Benchmark for Y2CF2 (P-3m1)

Lattice constant a
- measured: 3.665 Å (300 K, powder XRD)
- calculated, DFT (r2SCAN): 3.664 Å
- calculated, hybrid DFT (HSE06): 3.652 Å
- calculated, DFT-PBEsol: 3.627 Å

Lattice constant c
- measured: 6.29 Å (powder XRD)
- measured: 6.297 Å (300 K, powder XRD)
- calculated, DFT (r2SCAN): 6.322 Å
- calculated, hybrid DFT (HSE06): 6.363 Å
- calculated, DFT-PBEsol: 6.327 Å